DFT results

formula & space group & case & functional & remark & result & experiment \\
\hline
ZnO & - & biaxially strained by -3% in the (10-10) plane & HSE06 hybrid DFT & without LO-TO splitting & highest zone-center phonon 559 cm-1 & unstrained ZnO (P63mc): highest zone-centre phonon 551.7 cm⁻¹ (single crystal, 10 K, inelastic neutron scattering) \\
LiBaBi & #129 & - & SevenNet-l3i5 (machine-learned potential) & - & lowest optical phonon at the zone centre (negative if imaginary) 45.51 cm⁻¹ & - \\
HfTi2Ga3 & P-3m1 & - & r2SCAN meta-GGA & - & volume 16.7 Å³/atom & - \\
CrRh4 & #87 & [100] axis strained uniaxially by +0.5% & r2SCAN+rVV10 & - & calculated band gap 0.00 eV & - \\
TaRh3 & R-3m & - & mBEEF & - & density of states within about 0.4 eV of the Fermi level 0.471 states/eV per atom & - \\
SrAu2CuGe & #44 & - & HSE06 hybrid DFT & - & formation energy -0.40 eV/atom & - \\
Mg2La2Ag3AuIn2 & #5 & using the Mg2La2Ag3AuAl2 cell parameters & r2SCAN meta-GGA & - & density of states within about 0.2 eV of the Fermi level 0.676 states/eV per atom & - \\
TaOsP & #189 & - & BLYP & - & density of states within about 0.2 eV of the Fermi level 0.791 states/eV per atom & - \\
Ge9Si & R3m & - & r2SCAN meta-GGA & - & lattice constant a 3.995 Å; lattice constant c 48.88 Å; density 5.028 g/cm³; mean distance to the nearest neighbour 2.438 Å & - \\
Cd3Mg3S4Te2 & P3m1 & - & GGA-PBEsol & doubtful & mean lattice thermal conductivity at 300 K 4.656 W/(m K); lattice thermal conductivity along the c axis at 300 K 3.094 W/(m K); mean lattice thermal conductivity at 300 K with a single isotope of each element 4.777 W/(m K) & - \\
Sc3Te2S2 & #12 & - & GGA-PBEsol & - & formation energy -1.64 eV/atom & - \\
In6GaAlP8 & #160 & - & r2SCAN+rVV10 & doubtful: it includes the strain energy of another functional's geometry & formation energy -0.40 eV/atom & - \\